Calculated properties

Q: What does r²SCAN give for osmium replacing iron (site 3 of 5) in Fe10O11 in P-1, No. 2 (1/20 substitution) (remark: not the ground state)?
A: The substitution energy is 3.39 eV.

Q: What does SevenNet-0 (machine-learned potential) give for a neutral platinum monovacancy (4-fold site) in PtPdSi in Cm, No. 8 (27-atom supercell, referenced to the pure elements) (remark: doubtful: it relaxed to a cell whose proportions differ from the given one's by over 8%)?
A: The defect formation energy is 1.16 eV.

Q: What does GGA-PBEsol give for the MgMnF4 (110) surface in C2/c, No. 15 (9.2 Å thick film)?
A: The surface energy is 0.52 J/m2.

Q: What does MACE-MPA-0 (machine-learned potential) give for Hf substituting for Sc in Sc3GaO6 in R-3 (1 in 12)?
A: The substitution energy is -0.37 eV.

Task: estimate the GGA-PBEsol result for the ScPt2Zn2Ga2 (0001) surface in R-3m, No. 166 (13.8 Å thick film).
Answer: surface energy 1.33 J/m2

Q: What does TASK give for the (111) surface of Cs2PoAt6 in Fm-3m (13.8 Å film)?
A: The electron affinity is 3.69 eV.

Q: What does HSE06 give for the (110) surface of Ta2MoN3 in Pmc21 (8.2 Å film) (remark: doubtful: it includes the strain energy of another functional's geometry)?
A: The surface energy is 2.31 J/m2.

Q: What does LDA give for the Ir2Zn2B (100) surface in P4/mbm, No. 127 (11.3 Å thick film) (remark: doubtful: it includes the strain energy of another functional's geometry)?
A: The surface energy is 3.19 J/m2.

Q: What does r²SCAN give for ruthenium replacing silicon in chalcopyrite MgSiP2 (1/10 substitution)?
A: The computed widest gap near the Fermi level is 0.806 eV and the computed gap between filled and empty levels is 0.806 eV.
In experiments on undoped MgSiP2 (I-42d), the band gap is 2.2 eV.

Task: estimate the vdW-DF-cx result for the (001) surface of Sc2O in I41/amd (12.0 Å film).
Answer: work function 2.21 eV

Q: What does r²SCAN give for boron replacing carbon (site 2 of 3) in NbSi4C5 in I-4m2, No. 119 (1/25 substitution)?
A: The substitution energy is 1.38 eV.

Q: What does HSE06 give for a neutral zirconium-on-niobium antisite defect (site 2 of 2) in ZrNb4CrC6 in P2/m, No. 10 (24-atom supercell, referenced to the pure elements) (remark: not the ground state; doubtful: it includes the strain energy of another functional's geometry)?
A: The defect formation energy is -0.22 eV.

Q: What does r²SCAN give for a neutral sulfur monovacancy (site 3 of 5) in ordered Cd0.25Zn0.75S0.625Se0.375 in P3m1, No. 156 (48-atom supercell, referenced to the pure elements)?
A: The defect formation energy is 4.23 eV.

Task: estimate the LDA result for a neutral mercury monovacancy (site 2 of 2) in Hg3ZrSe2Cl6 in P21/c, No. 14 (24-site supercell).
Answer: net spin moment of the cell 2 μB and largest spin moment on one atom 0.447 μB

Task: estimate the PBEsol+DMFT result for the Pd5Cu4 (110) surface in I4/mmm, No. 139 (11.4 Å thick film).
Answer: largest lasting moment of a d shell in the paramagnet 0.045 μB, largest instantaneous moment of a d shell 0.608 μB and mass enhancement of the quasiparticles 1.041

Q: What does MACE-MPA-0 (machine-learned potential) give for the (001) surface of Sn3GeO8 in Immm (10.0 Å film)?
A: The surface energy is 1.04 J/m2.

Task: estimate the r²SCAN result for the LiBa2RuO6 (110) surface in Fm-3m, No. 225 (8.5 Å thick film).
Answer: surface energy 0.71 J/m2

Q: What does SG4 give for Fr2KCdF6 in I4/m?
A: The density of states within about 0.4 eV of the Fermi level is 0.634 states/eV per atom.

Q: What does SCAN+rVV10 give for NbV2Al in Fm-3m, No. 225?
A: The largest spin moment on one atom is 2.068 μB.

Q: What does GAM give for the Ba2Se3 (001) surface in P-1, No. 2 (6.5 Å thick film)?
A: The ionization energy is 3.82 eV.

Q: What does rVV10 give for a 2D form of MnPd2O6 in P-31m, No. 162 (2 layers thick)?
A: The cleavage energy is 0.48 J/m2.

Q: What does r2SCAN+SOC give for a neutral tantalum-on-zinc antisite defect in TaIrRhZn in I-4m2, No. 119 (32-atom supercell, referenced to the pure elements) (remark: doubtful: it includes the strain energy of another functional's geometry)?
A: The defect formation energy is 0.90 eV.

Task: estimate the AM05 result for zinc replacing cadmium (site 4 of 6) in MgCd6SeTe6 in R3m, No. 160 (16.7% Zn doping).
Answer: computed widest gap near the Fermi level 0.684 eV and computed gap between filled and empty levels 0.684 eV

Q: What does HSE06+D3(BJ) give for a sheet of VPtS2Se2 in C2/m (1 layer)?
A: The net moment is 0.17 μB/atom.